{"compound": "L10 FePd", "space_group": "P4/mmm", "system": "alternating spin-up and spin-down (100) planes", "method": "r²SCAN+rVV10", "magnetic moment [μB/atom]": 0.0, "experiment": "Fe0.5Pd0.5 (alloy, Fm-3m): saturation moment per atom = 1.604 μB"}
{"compound": "LuGa₃ intermetallic", "space_group": "Pm3̄m", "system": "+4.5% [111] uniaxial strain", "method": "WC", "DOS within ~0.2 eV of E_F [states/eV per atom]": 0.388, "average Fermi velocity [10⁵ m/s]": 7.564}
{"compound": "titanium niobium oxide (TiNbO₄)", "space_group": "Cmmm", "system": "-0.75% [100] uniaxial strain", "method": "DFT (PBEsol)", "calculated band gap E_g [eV]": 0.0}
{"compound": "hcp Ta", "space_group": "P63/mmc", "method": "r2SCAN meta-GGA", "lowest optical-branch frequency at the BZ center (negative for an imaginary mode) [cm⁻¹]": -74.72}